Simulation summary

[optB88-vdW] K3WS4 (space group I-43m), neutral sulfur on the tungsten site, 32 atoms/cell: density of electronic states g(E) within roughly 0.4 eV on either side of the Fermi level = 0.395 states/eV per atom
[revTPSS] ScHf2B6 (space group P-31m): density of electronic states g(E) within roughly 0.4 eV on either side of the Fermi level = 0.169 states/eV per atom
[v2-sregTM] Rb2NbF2Br4(1 1 0) surface (space group C2/m), thickness t = 5.9 Å (remark: doubtful: a missing or small moment may come from starting with too little spin, or none): density of electronic states g(E) within roughly 0.2 eV on either side of the Fermi level = 0.583 states/eV per atom
[r2SCAN+SOC] Mo3Al2C (space group P4132), mercury atom occupying an aluminum lattice site, substitution level 1/8: density of electronic states g(E) within roughly 0.4 eV on either side of the Fermi level = 0.595 states/eV per atom
[hybrid DFT (HSE06)] In5S7(1 1 0) surface (space group C2/m), thickness t = 10.8 Å: E_vac − EF = 5.56 eV
[DFT (r2SCAN)] TaWMo2N4 (space group C2), neutral W-on-Mo antisite (site 1 of 2), 24-atom cell: density of electronic states g(E) within roughly 0.4 eV on either side of the Fermi level = 0.497 states/eV per atom
[DFT (r2SCAN)] MnAs2F12, neutral vacant fluorine site (site 5 of 6) in a sheet, supercell size: 45 atoms, reference: pure elements (remark: doubtful: it includes the strain energy of another functional's geometry): formation enthalpy = 3.63 eV
[HISS] orthorhombic CuGeO3 (remark: not the ground state): calculated widest DOS gap near the Fermi level EF = 4.351 eV, calculated gap between the highest occupied and lowest unoccupied levels = 4.351 eV, largest atomic spin magnetic moment = 0.800 μ_B; vs measured: band gap 3.5 eV (orthorhombic chain germanate, optical absorption)
[HSEsol] Pt5Cu(1 1 0) surface (space group C2/m), thickness t = 8.0 Å: density of electronic states g(E) within roughly 0.2 eV on either side of the Fermi level = 0.748 states/eV per atom
[hybrid DFT (HSE06)] Ca2GeS4 (space group Fddd), (001) surface, 11.3 Å film: average nearest-neighbor distance ⟨dNN⟩ = 2.382 Å, distance between the top and bottom atomic planes of the slab = 9.885 Å, closest atom–atom distance = 2.207 Å
[hybrid DFT (HSE06)] Fe2PtPdNi2(1 1 0) surface (space group P4/mmm), thickness t = 5.6 Å: density of electronic states g(E) within roughly 0.2 eV on either side of the Fermi level = 0.298 states/eV per atom, largest atomic spin magnetic moment = 3.470 μ_B
[DFT (r2SCAN)] KIrF6, (11-20) film, about 8 Å thick (on the ordered crystal's own axes): magnetization M = 0.25 μ_B/atom
[optB86b-vdW] AuInSn (space group P63mc): density of electronic states g(E) within roughly 0.4 eV on either side of the Fermi level = 0.417 states/eV per atom
[PBEsol+DMFT] gamma-Ni2SiO4, manganese atom occupying a nickel lattice site, substitution level 1/8: largest paramagnetic-state d-shell local moment at long times = 4.802 μ_B, largest equal-time local magnetic moment of any d shell = 4.821 μ_B
[DFT (LDA)] Ge5Si7 (space group P-4m2), neutral vacant silicon site (site 3 of 4), supercell size: 48 atoms, chemical potential limit: Ge-rich (remark: doubtful: it includes the strain energy of another functional's geometry): formation enthalpy = 3.07 eV
[r2SCAN+rVV10] TiNiP (space group Pnma), Pt substituting for Ni, 1 in 8 (remark: doubtful: it includes the strain energy of another functional's geometry): substitutional energy = 0.54 eV
[DFT (LDA)] ZrTa2WC4 (space group C2/m): density of electronic states g(E) within roughly 0.4 eV on either side of the Fermi level = 0.363 states/eV per atom
[DFT (r2SCAN)] V4Pt5Au(1 1 0) surface (space group P4/mmm), thickness t = 7.6 Å: E_vac − EF = 4.93 eV
[DFT (r2SCAN)] SrNi6P2 (space group P4/mmm), neutral Ni vacancy (14-fold site), 36-atom cell (remark: doubtful): net magnetic moment of the simulation cell (spin only) = 6.952 μ_B
[r2SCAN+SOC] SrAgZn2In (space group Imm2), (100) surface, 6.5 Å film (remark: doubtful: it includes the strain energy of another functional's geometry): E_surf = 0.79 J/m^2
[BEEF-vdW] UAs2(1 0 0) surface (space group P4/nmm), thickness t = 9.8 Å: E_vac − EF = 4.09 eV
[optB88-vdW] Zn2SnSiAs4(1 0 0) surface (space group I-42m), thickness t = 14.2 Å: CBM depth below vacuum = 4.87 eV
[hybrid DFT (HSE06)] RbK3Au2P2 (space group Pm), cesium atom occupying a potassium lattice site (site 2 of 3), substitution level 1/12: calculated widest DOS gap near the Fermi level EF = 1.458 eV, calculated gap between the highest occupied and lowest unoccupied levels = 1.458 eV
[DFT (PBEsol)] CsRbH2BrCl3 (space group C2): mean high-frequency relative permittivity = 2.635, long-wavelength refractive index n∞ averaged over polarisation directions = 1.623
[DFT (PBEsol)] Co3PdNi2 (space group P4/mmm), (110) surface, 7.1 Å film: E_vac − EF = 4.85 eV
[PET-OMat-S (machine-learned potential)] Ni3CuAl2 (space group P4/mmm), neutral vacant nickel site (next to 4 Al, 4 Cu and 6 Ni), supercell size: 24 atoms, reference: pure elements: formation enthalpy = 1.06 eV
[DFT (PBEsol)] CoWP2(11-20) surface (space group P63/mmc), thickness t = 4.9 Å: E_vac − EF = 4.84 eV
[hybrid DFT (HSE06)] Y6CoCu5(0 0 1) surface (space group Immm), thickness t = 7.2 Å: E_vac − EF = 3.19 eV
[EV93] Ti2TaW2Mo4(0 0 1) surface (space group C2/m), thickness t = 13.4 Å: E_vac − EF = 4.02 eV
[hybrid DFT (HSE06)] ScHf3Zn8 (space group P3m1), neutral scandium on the hafnium site (next to 3 Hf, 1 Sc and 12 Zn), 36 atoms/cell: density of electronic states g(E) within roughly 0.4 eV on either side of the Fermi level = 0.642 states/eV per atom
[DFT (PBEsol)] CsRbMnI6 (space group F-43m): atomic volume = 38.3 Å3/atom
[DFT (r2SCAN)] BaSr2Lu4O9 (space group R3): me* = 0.43 m₀